Calculated properties

| Compound | Symmetry | System | Theory | Remark | Result | lab value |
|---|---|---|---|---|---|---|
| SrHf(PO4)2 | C2/m | - | HSE06 | - | calculated least direct gap 6.63 eV | - |
| In3AsSe6 | P-1 | - | HSE06 | - | calculated least direct gap 1.92 eV; calculated band gap with spin-orbit coupling 1.42 eV | - |
| Ca2La3Ag3MgF18 | P1 | non-spin-polarized | PBE0 | - | calculated least direct gap 5.57 eV; density 5.19 g/cm³ | - |
| Ca2SnSe4 (calcium tin selenide) | Cmmm | - | HSEsol | - | calculated least direct gap 1.18 eV; density 4.37 g/cm³; energy above competing phases 42 meV/atom | - |
| MnV2O4 (manganese vanadium oxide) | Fd-3m | - | r2SCAN | - | calculated least direct gap 0.54 eV | - |
| ordered Hg0.75Zn0.25Se | I-42m | - | HSE06 | - | calculated least direct gap 0.39 eV | - |
| monoclinic zinc tungstate | - | - | HSEsol | - | calculated least direct gap 4.52 eV; density 8.08 g/cm³; energy above competing phases -46 meV/atom | density 7.872 g/cm³ (wolframite, 298 K, X-ray diffraction) |
| Ba3Ta6Si4O26 | P-62m | - | HSE06 | - | calculated least direct gap 4.64 eV; calculated band gap with spin-orbit coupling 4.62 eV; density 6.15 g/cm³; energy above competing phases -24 meV/atom | - |
| chalcopyrite silver aluminum selenide | - | - | HSE06 | - | calculated least direct gap 2.30 eV; calculated band gap with spin-orbit coupling 2.25 eV; density 4.90 g/cm³; energy above competing phases -75 meV/atom | band gap 2.55 eV, density 5.07 g/cm³ (chalcopyrite, X-ray) |
| LaAuTe2 | Pbcm | - | r2SCAN+rVV10 | - | calculated least direct gap 1.08 eV | - |
| ZrNbO4F | P2221 | - | HSE06 | - | calculated least direct gap 4.72 eV | - |
| Rb2TeO3 | C2/m | - | HSE06 | - | calculated least direct gap 4.97 eV; calculated band gap with spin-orbit coupling 4.83 eV; density 3.98 g/cm³; energy above competing phases 10 meV/atom | - |
| Sr3Sc4O9 (strontium scandium oxide) | R3 | - | r2SCANh | - | calculated least direct gap 4.92 eV; density 4.47 g/cm³; energy above competing phases 42 meV/atom | - |
| K3SnO3(NH2) | P-1 | - | HSE06 | - | calculated least direct gap 4.22 eV | - |
| YCr(BO3)2 | R-3 | - | HSE06 | - | calculated least direct gap 5.16 eV; calculated band gap with spin-orbit coupling 5.16 eV | - |
| ordered Mg0.5Cd0.5GeAs2 | I-4 | - | HSE06 | - | calculated least direct gap 1.11 eV | - |
| CdBeTe2 (cadmium beryllium telluride) | I-42d | - | HSE06+D3 | - | calculated least direct gap 2.67 eV; calculated band gap with spin-orbit coupling 2.35 eV; density 5.89 g/cm³; energy above competing phases 18 meV/atom | - |
| Ca2ZrSi4O12 | P21/m | - | HSE06 | - | calculated least direct gap 6.95 eV | - |
| Ba3Fe2O6 (barium iron oxide) | I4/mmm | - | r2SCAN+U | - | calculated least direct gap 2.13 eV | - |
| Ho2CuSi4O12 | P-1 | - | HSE06 | 4f levels left out | calculated least direct gap 4.72 eV | - |
| Na4SiO4 | P-1 | - | HSE06 | - | calculated least direct gap 5.13 eV | - |
| GaTe | R-3m | - | HSE06 | - | calculated least direct gap 1.02 eV; calculated band gap with spin-orbit coupling 0.49 eV | GaTe (P63/mmc): smallest direct gap 1.45 eV (film, optical transmission); GaTe (monoclinic layered, C2/m): band gap 1.66 eV (photoluminescence) |
| calcium hexafluoroarsenate (Ca(AsF6)2) | P-4m2 | - | HSE06+D3 | - | calculated least direct gap 8.24 eV; calculated band gap with spin-orbit coupling 8.22 eV; density 3.22 g/cm³; energy above competing phases 46 meV/atom | - |
| In6WO12 (indium tungsten oxide) | R-3 | - | HSE06 | - | calculated least direct gap 3.78 eV; calculated band gap with spin-orbit coupling 3.71 eV; density 7.58 g/cm³; energy above competing phases 30 meV/atom | - |